DFT results

Within evGW0@r2SCAN, SnGeSTe (R3m) (+2.4% biaxial strain in the (0001) plane, other dimensions held) is found to have a calculated band gap of 0.3 eV. Within LDA, CaGe$_{4}$O$_{9}$ (C2) (under biaxial strain of +1% in the (010) plane, other dimensions fixed) is found to have a calculated band gap of 3.3 eV. sodium lithium silver carbide (Na$_{2}$LiAg$_{3}$C$_{6}$) (R32) (+2.25% strain applied along the [11$\bar{2}$0] axis) was studied in HSE06, where its calculated band gap equals 3.1 eV. ordered In$_{0.5}$Ga$_{0.5}$Sb$_{0.5}$As$_{0.5}$ (P3m1) was studied in MACE-MPA-0 (machine-learned potential) (remark: without LO-TO splitting), where its top optical phonon equals 223 cm-1. Within MEAM (force field), the Mg-Y compound Mg$_{5}$Y (Cmmm) (+1.2% shear deformation between [001] and [100]) is found to have an energy relative to the unstrained cell of 0.270 meV/atom and a shear stress of 0.298 GPa. Within r2SCAN+rVV10, Cu3N (Pm-3m) is found to have a volume of 13 Å³/atom. As measured, it has a volume of 13.87 Å³/atom (diffraction). Within vdW-DF3-opt2, HgAlSI (P3m1) is found to have a calculated band gap of 0.5 eV. Within mTASK, beryllium copper tin selenide (BeCu$_{2}$SnSe$_{4}$) (I$\bar{4}$2m) (using the BeCu$_{2}$SnS$_{4}$ cell parameters) is found to have a calculated band gap of 0.6 eV. Mn$_{2}$HfGeN$_{4}$ (Cm) was studied in SevenNet-0 (machine-learned potential) (remark: not the ground state), where its volume equals 15 Å³/atom. cesium rubidium bismuth fluoride (CsRb$_{2}$BiF$_{6}$) (R3) (+1% equibiaxial strain in (0001)) was studied in r2SCAN, where its static permittivity equals 7. MgHfN2 (I41/amd) (+1.2% uniaxial strain along [100]) was studied in PBEsol, where its volume equals 11 Å³/atom. ordered BaMgSe$_{0.5}$S$_{1.5}$ (Pmm2) (+2% strain applied along the [001] axis) was studied in r2SCAN, where its static permittivity equals 13.